With r2SCAN+rVV10, we obtain for CdZnAs2P2 [P1] a volume of 21.4 Å³ per atom.

With HSE06, we obtain for V4NbC4 [I4/m] a volume of 10.1 Å³ per atom.

Calculations on AgAlSnS4 [I-4] (+0.8% biaxial strain in the (001) plane) with r2SCAN yield a volume of 24.3 Å³ per atom.

Calculations on Mg5Se2Te3 [I-4m2] (+1.6% strain applied along the [001] axis) with r2SCAN yield a volume of 30.7 Å³ per atom.

Calculations on Ge2Sn3Si2C [Amm2] with r2SCAN+SOC yield a volume of 23.2 Å³ per atom.

Calculations on Cs2TeI4Cl2 [I4/mmm] with PBEsol yield a volume of 40.2 Å³ per atom.

With HSE06, we obtain for GaInCuKTe4 [I-4] (remark: doubtful: it relaxed to a cell whose proportions differ from the given one's by over 8%) a volume of 34.5 Å³ per atom.

With PET-MAD-S 1.6 (machine-learned potential), we obtain for cubic zinc(II) sulfide (-2% equibiaxial strain in (110)) a volume of 19.1 Å³ per atom. When unstrained ZnS (F-43m) is measured, the volume is 20.51 Å³/atom (diffraction).